DFT results

According to isotropic Eliashberg theory in r²SCAN, cubic CuBe [P213] (spin-orbit: if heavy) has an isotropic Migdal–Eliashberg critical temperature of 5.7 K. At the Boltzmann equation in PET-OMat, on a structure that the potential relaxed and DFT didn't level, orthorhombic AlTiSiO5 [Pnma] (temperature: 300) shows an average phonon broadening relative to mode frequency at 300 K from the BTE with a machine-learning force field of 1.94 %, an off-diagonal fraction κ_OD/κ_L at 300 K (phonon Boltzmann transport, MLFF) of 8.27 %, a τ_4ph⁻¹/τ_tot⁻¹ for heat-carrying phonons at T = 300 K (machine-learned potential, Boltzmann equation) of 8.3 % and a cutoff MFP giving half of the total lattice thermal conductivity at 300 K by the BTE with a machine-learned force field of 41.1 nm. At the r2SCAN level, orthorhombic lithium metasilicate (Li2SiO3) [Cmc21] shows a volumetric heat capacity at 298 K in the harmonic approximation (r2SCAN) of 2.76 MJ/(m³·K). At the r2SCAN level, the (30-32) surface of hexagonal Co3Be4B2 [P-62m] (nonmagnetic calculation) shows an E_vac − E_F of 4.91 eV. At the DD-r²SCANH with spin-orbit coupling level, tetragonal InAlSb2 [I-42d] shows an excess of the smallest direct bandgap over the fundamental bandgap at the DD-r2SCANH level of 0.00 eV. At the r2SCAN level, ZrN [P63/mmc] shows a bulk modulus K of 258 GPa. When ZrN (Fm-3m) is measured, the bulk modulus is 216 GPa (single crystal, from measured single-crystal elastic constants). According to r2SCAN, the (10-12) surface of BaCa2O3 [P-3m1] has an IP of 3.72 eV. At the r2SCAN level, orthorhombic Na3Au5S4 [Ccc2] shows an E_form of -0.62 eV/atom. According to r²SCAN+U, orthorhombic MgFeAlO4 [Imma] has a rigidity modulus of 96 GPa and a tensile modulus of 247 GPa. According to Boltzmann equation in PET-MAD, on a structure that the potential relaxed and DFT didn't, orthorhombic CuPd3O4 [Cmmm] (temperature: 300) has an off-diagonal fraction κ_OD/κ_L at 300 K (phonon Boltzmann transport, MLFF) of 0.36 %, a τ_4ph⁻¹/τ_tot⁻¹ for heat-carrying phonons at T = 300 K (machine-learned potential, Boltzmann equation) of 8.3 %, a cutoff MFP giving half of the total lattice thermal conductivity at 300 K by the BTE with a machine-learned force field of 104.4 nm, a κ_lat (a axis, 300 K, MLIP-BTE) of 36.60 W/m-K, a phononic thermal conductivity κ_ph parallel to the crystallographic b axis at 300 K from the BTE with a machine learning potential (MLP) of 53.70 W/m-K and a κ_L,c(300 K) from MLIP + phonon BTE of 45.22 W/m-K. According to r2SCAN, orthorhombic La3PS2 [Immm] has a rigidity modulus of 46 GPa and a tensile modulus of 115 GPa. At the HSE06 level, wurtzite ZnS [P63mc] (temperature: 300) shows a lattice thermal conductivity along the most conductive direction at 300 K from the Boltzmann transport equation with HSE06 of 36.97 W/m-K, a Tr(κ_L)/3 of the isotope-pure crystal at 300 K from the phonon Boltzmann equation with HSE06 of 39.63 W/m-K, a relative contribution of four-phonon processes to the scattering of heat-carrying modes at 300 K, from the Boltzmann transport equation with HSE06 of 19.7 %, a MFP below which phonons contribute 50% of κ_lat at 300 K (HSE06, BTE) of 390.5 nm, a κ_lat (a axis, 300 K, HSE06 BTE) of 35.87 W/m-K and a κ_ph,b (300 K, HSE06 BTE) of 35.87 W/m-K. Experimentally, ZnS (wurtzite, P63mc) has a thermal conductivity of 27 W/(m K) (in the basal plane).